Volume, by material and method

Rb8Ga5H15 (Fd-3)
- calculated, r²SCAN: 20.64 Å³/atom
- expt.: 21.03 Å³/atom (298 K, diffraction)

YbF3 (Pnma)
- calculated, r²SCAN: 11.82 Å³/atom
- calculated, GGA-PBEsol: 11.85 Å³/atom
- calculated, SCAN+rVV10: 10.98 Å³/atom
- expt.: 11.68 Å³/atom (diffraction)

β-KSbP2Se6 (P21)
- calculated, GGA-PBE: 29.98 Å³/atom
- expt.: 27.52 Å³/atom (diffraction)

Ca2Bi (I4/mmm)
- calculated, GGA-PBE: 33.58 Å³/atom
- calculated, GGA-PBEsol: 32.11 Å³/atom
- calculated, LDA: 30.67 Å³/atom
- expt.: 30.71 Å³/atom (diffraction)

C12H25Cl3CuN4 (R3)
- calculated, r2SCAN+rVV10: 8.47 Å³/atom
- expt.: 8.82 Å³/atom (293 K, diffraction)

Zr2N2S (P63/mmc)
- calculated, r²SCAN: 14.58 Å³/atom
- calculated, LDA: 13.94 Å³/atom
- calculated, GGA-PBEsol: 14.22 Å³/atom
- expt.: 14.47 Å³/atom (diffraction)

fergusonite-type NdTaO4
- calculated, r²SCAN: 13.27 Å³/atom
- calculated, HSE06: 13.24 Å³/atom
- calculated, GGA-PBE: 13.6 Å³/atom
- expt.: 13.12 Å³/atom (diffraction)
- expt.: 13.06 Å³/atom (diffraction)

Cu9V4O18Cl2 (P-1)
- calculated, r²SCAN: 13.36 Å³/atom
- calculated, r2SCAN+U: 13.43 Å³/atom
- expt.: 13.40 Å³/atom (diffraction)